DFT results

formula	symmetry	system	method	result	expt.
Mo<sub>2</sub>RuTaW<sub>2</sub>	I4/mmm, tetragonal	keeping the TaTiW<sub>2</sub>Mo<sub>2</sub> lattice	DFT-HSE06	theoretical energy band gap 0.00 eV	-
zinc-blende cadmium sulfide	F-43m, cubic	under uniaxial strain of +3% in the [110] direction	DFT-PBEsol	average volume per atom 24.9 Å3/atom	unstrained CdS (F-43m): volume = 24.81 Å³/atom (diffraction)
AuPd<sub>2</sub>Tl	Pm-3m, cubic	-	SCAN	electronic DOS in a window of about ±0.4 eV centered on the Fermi energy 0.423 states/eV per atom	-
LiNbRuSi	F-43m	-	DFT-r2SCAN	hole conductivity effective mass (directional harmonic mean) 0.589 m₀; Hill shear modulus 95.27 GPa; Hill Young's modulus E<sub>H</sub> 244.9 GPa; elastic tensor component C<sub>11</sub> 270.5 GPa; elastic tensor component C<sub>12</sub> 150.3 GPa	-
Se<sub>6</sub>SnTiZr	P3m1, trigonal	-	rev-vdW-DF2	lattice parameter a 3.729 angstrom; c lattice constant 18.22 angstrom; crystal density 5.538 g/cm^3; mean NN distance 2.667 angstrom	-
1T-platinum diselenide	P-3m1, trigonal	-	r²SCAN+rVV10	average volume per atom 21.2 Å3/atom	volume = 20.18 Å³/atom (diffraction)
B<sub>2</sub>GeHf<sub>4</sub>Zn	P-6m2, hexagonal	-	PET-MAD-S 1.6 (machine-learned potential)	Hill shear modulus 55.84 GPa; Hill Young's modulus E<sub>H</sub> 143.0 GPa; elastic tensor component C<sub>11</sub> 182.0 GPa; elastic tensor component C<sub>12</sub> 69.17 GPa; elastic tensor component C<sub>13</sub> 75.92 GPa; elastic tensor component C<sub>33</sub> 171.8 GPa	-
AlAsIn<sub>3</sub>P<sub>2</sub>Sb	Ima2, orthorhombic	-2% (001) biaxial strain	PBE0	theoretical energy band gap 1.37 eV	-